DFT results

1T-TaSe2, +2% uniaxial strain along [1-100] by LDA -> theoretical band gap 0.00 eV [experimental value: unstrained TaSe2 (P63/mmc): band gap 0 eV (a metal, no gap)]
Sc4Mn5RuSn2 (C2/m) by HISS -> magnetic moment 1.54 μB/atom
Ni2VPO7 (Cm) by r2SCAN (remark: without LO-TO splitting) -> highest zone-center phonon 1082 cm-1
Li2ZnSiS2Te2 (#5) by HSE06 -> density 3.777 g/cm³, mean distance to the nearest neighbour 2.338 Å, lattice constant a 13.03 Å, lattice constant b 5.682 Å, lattice constant c 5.509 Å, β of the conventional cell 113.1 °